First-principles data

Calculations on the neutral point defect V_{Ba} in BaSnO3 (barium metastannate) [No. 148] (pure-element reservoirs, 40-atom supercell) with HSE (remark: doubtful: it includes the strain energy of another functional's geometry) yield a defect formation energy of 8.63 eV.
With HSE, we obtain for a neutral Ag-on-Au antisite (next to 2 Pd and 6 Sn) in Pd3Au4AgSn8 [P-3m1] (48-atom cell, from the pure elements) (remark: doubtful: it includes the strain energy of another functional's geometry) a defect formation energy of 0.48 eV.
Calculations on the point defect Mn_{Bi} (site 2 of 2) in rhombohedral barium bismuth oxide [No. 148] (site fraction 1/6) with r²SCAN (remark: doubtful: the moment doesn't fit the electron count, so bands are partly filled on this k-mesh) yield a net spin moment of the cell of 3.075 μB and a largest spin moment on one atom of 2.808 μB.
Calculations on BiSb3Te6(100) surface [No. 44] (4.3 Å thick) with SCAN+rVV10 (remark: doubtful) yield a density of states within about 0.2 eV of the Fermi level of 0.393 states/eV per atom.
Calculations on a (100) thin film of Au4Ag5In (≈7-Å-thick layer with the outermost Ag substituted by Li, indices in the ordered crystal's lattice basis) with HSE yield a calculated band gap of 0.00 eV.
With SOGGA11, we obtain for MoW3S6 [No. 6] a volume of 16.1 Å³/atom.
With HSE, we obtain for Ba2LaRuO6 [No. 2] (remark: not the ground state) a calculated widest gap near the Fermi level of 2.205 eV, a calculated gap between filled and empty levels of 2.205 eV and a largest spin moment on one atom of 1.886 μB. In the lab, it shows an ordered moment of 1.96 μB (powder, for Ru, neutron diffraction).
With HSE, we obtain for MgAuBiTe3(100) surface [No. 11] (8.4 Å thick) (remark: doubtful: the smearing may have much effect on the result) a work function of 3.93 eV.
With r²SCAN, we obtain for Ba2Ag3GaAl4 [P-4m2] a density of states within about 0.4 eV of the Fermi level of 0.531 states/eV per atom.
With r²SCAN, we obtain for the neutral point defect Al_{Cu} in Sc3Cu2Al [No. 123] (periodic cell with 24 atoms) a mean outward shift of the defect site's first shell of neighbours of 0.058 Å and a largest shift of a host atom of 0.234 Å.
With GGA-PBEsol, we obtain for Cr substituting for Si in In2Si2O7 [Fd-3m] (1 in 8) a substitution energy of 3.06 eV.
With r²SCAN+rVV10+SOC, we obtain for Ge substituting for Rh in B2 RhAl [Pm-3m] (1 in 32) (remark: doubtful) a substitution energy of 3.94 eV.